[r2SCAN] ruthenium palladium nickel silicide (Ru2PdNiSi8) [#10]: mean atomic volume = 15 Å^3/atom
[HSE06@PBE] InGaSe2, sheet: theoretical band gap = 2.5 eV
[rev-vdW-DF2] anatase titanium dioxide [#141] (remark: without LO-TO splitting): maximum zone-center phonon frequency (no LO-TO splitting) = 618 1/cm; vs experimental value: highest zone-centre phonon = 639 cm⁻¹ (anatase, powder, Raman)
[rev-vdW-DF2] SnGeSe2, two-dimensional crystal: ionization potential (IP) = 5.0 eV
[PBE] hafnium tungsten oxide (HfWO5) [#6], ε_[100] = +1.5%, uniaxial: a-axis length = 3.973 Å, lattice constant b = 3.821 Å, unit cell dimension c = 6.615 Å, ρ = 7.423 g/cm3, mean NN distance = 1.903 Å, distance from hafnium to the closest atom in its first coordination shell = 1.971 Å
[LDA] LaP3O8 [#8] (remark: doubtful: it includes the strain energy of another functional's geometry): E_form = -2.4 eV per atom
[r2SCAN] intermetallic YGa3 [#221]: mean atomic volume = 19 Å^3/atom
[revPBE] tungsten ruthenium nitride (WRuN2) [#156]: DOS within ~0.4 eV of E_F = 0.533 states/eV per atom
[WC] δ′-dititanium nitride, (001) plane strained biaxially by -0.8%: theoretical band gap = 0.0 eV
[MACE-MPA-0 (machine-learned potential)] lanthanum yttrium oxide (La4Y2O9) [#12], (001) plane strained biaxially by +3%: E_strain = 5.437 meV atom⁻¹, mean in-plane stress σ_∥ (positive = tensile) = 1.801 GPa
[PBE] GeSi3 [Cm], -1% uniaxial strain along [001]: directionally averaged hole effective mass (harmonic mean) = 0.264 mₑ, E_strain = 0.795 meV atom⁻¹, uniaxial stress σ (positive in tension) = -1.137 GPa
[PBE] intermetallic LiSc2Ga2 [#127], (100) plane strained biaxially by +2.4%: E_strain = 6.906 meV atom⁻¹, mean in-plane stress σ_∥ (positive = tensile) = 2.369 GPa
[LDA] SnGeO4 [P-421m]: theoretical E_g (direct) = 0.976 eV
[r2SCAN] barium lead tin oxide (Ba2PbSn3O9) [#123]: a-axis length = 4.118 Å, unit cell dimension c = 12.35 Å, ρ = 7.788 g/cm3, mean NN distance = 2.224 Å, distance from oxygen to the closest atom in its first coordination shell = 2.031 Å, longest O bond length in the first coordination shell = 2.071 Å
[PBE+U] LiNiRhO4 [Imma]: magnetization M = 0.0 Bohr magnetons per atom
[PET-OMat-S (machine-learned potential)] thortveitite-type magnesium pyroarsenate, (010) plane strained biaxially by +3%, remaining dimensions unchanged: lowest optical phonon frequency at Γ (imaginary shown as negative) = -88.34 1/cm
[PBE] titanium tantalum vanadium silicide (Ti2TaVSi4) [#25], (001) plane strained biaxially by +1.5%: mean atomic volume = 15 Å^3/atom
[PBEsol] cubic LAO: mean atomic volume = 11 Å^3/atom; vs experimental value: volume = 11.08 Å³/atom (diffraction)
[r2SCAN] platinum zirconium selenide (PtZrSe4), two-dimensional crystal: ionization potential (IP) = 5.2 eV
[PBEsol] barium platinum germanide (BaPtGe) [#198]: E_form = -0.9 eV per atom
[PBEsol] barium carbonate (BaCO3) [#160]: mean atomic volume = 15 Å^3/atom; vs experimental value: BaCO3 (Pnma): volume = 15.22 Å³/atom (diffraction)
[HSE06] cubic perovskite barium germanate [#221], 4 GPa: theoretical E_g (direct) = 0.787 eV
[PBEsol] silver tantalate (AgTaO3) [#167]: max. Γ phonon freq. (computed cell) = 903.1 1/cm
[SCAN] wurtzite GaAs [P63mc]: theoretical E_g (direct) = 0.673 eV; vs experimental value: GaAs (zincblende, F-43m): band gap = 1.4 eV
[PBE] zirconium platinum silicide (ZrPtSi2) [#26]: E_form = -0.6 eV per atom
[PBE+D3] Ag3Sn [P-6m2], at 5 GPa: mean atomic volume = 18 Å^3/atom; vs experimental value: Ag3Sn (Pmmn) at ambient pressure: volume = 18.49 Å³/atom (diffraction)
[LDA] MgGeO3 [P4mm], at 1.5 GPa (remark: doubtful): directionally averaged hole effective mass (harmonic mean) = 1.129 mₑ
[PBE0@PBE] Ga2SeS [#160], sheared by +3.38% between the [1-100] and [0001] axes: theoretical E_g (direct) = 2.500 eV
[PBE] ScLuAl2O6 [P-3m1]: theoretical E_g (direct) = 4.169 eV
[AM05] zirconium tantalum tungsten carbide (ZrTaWC3) [#164], ε_[1-100] = -2.4%, uniaxial: theoretical band gap = 0.0 eV
[LDA (VWN)] intermetallic AuCd4 [#68] (remark: doubtful): DOS within ~0.2 eV of E_F = 0.324 states/eV per atom
[PET-OMat-S (machine-learned potential)] InBNAs [P3m1]: lowest optical phonon frequency at Γ (imaginary shown as negative) = 77.92 1/cm